PBE+D3(BJ) run on ordered W₀.₅Mo₀.₅S₁.₇₅Se₀.₂₅ [P3m1] finished: enthalpy of formation = -0.93 eV per atom
PBE run on Ba₂ZrSnO₆ [Fm3̄m], uniaxial strain ε = +0.75% along [111] finished: theoretical band gap = 3.70 eV; vs observed: unstrained BaZr0.5Sn0.5O3 (alloy, Pm-3m): band gap 4.2 eV (UV-vis diffuse reflectance at room temperature)
PBE0@PBE run on Ga₂AsBr [R3m] finished: theoretical band gap = 2.39 eV
LAK run on Na2CuNbO4 [P-6m2] (remark: doubtful: it includes the strain energy of another functional's geometry) finished: enthalpy of formation = -1.91 eV per atom
PBE+U run on Ba₃PtVO₆ [R3̄c] finished: mean atomic volume = 15.9 Å^3/atom
SevenNet-0 (machine-learned potential) run on Ru3Co2Al5 [P2/m], +0.5% uniaxial strain along [100] finished: mean atomic volume = 12.9 Å^3/atom
HSE06@PBE run on ilmenite-type MgSnO3 [R-3], at 3 GPa finished: theoretical band gap = 4.60 eV; vs observed: MgSnO3 (phase not stated): optical gap 3.38 eV (film, direct allowed, spray-deposited from 1:1 Mg:Sn solution, annealed at 500 C, Tauc plot)
EAM (force field) run on FeCoPtNi [Pmmm], uniaxial strain ε = -2% along [010] finished: total energy per atom referenced to zero strain = 0.864 meV per atom, applied uniaxial stress (σ > 0 for tension) = -1.085 GPa
PET-OMat-S (machine-learned potential) run on AlMoCo₂ [Cmmm] finished: bulk modulus B_0 = 200 GPa
PBEsol run on LaAuIn [P-62m] finished: D(E) averaged from about 0.2 eV below to about 0.2 eV above E_F = 0.476 states/eV per atom
PBEsol run on Cd₃SiO [Pm3̄m] finished: lowest q = 0 optical phonon frequency ν_opt (minus sign if imaginary) = -84.80 cm⁻¹
r2SCAN run on ordered Zr₀.₂₅Ti₀.₇₅S₂ [P4̄m2] finished: D(E) averaged from about 0.4 eV below to about 0.4 eV above E_F = 0.130 states/eV per atom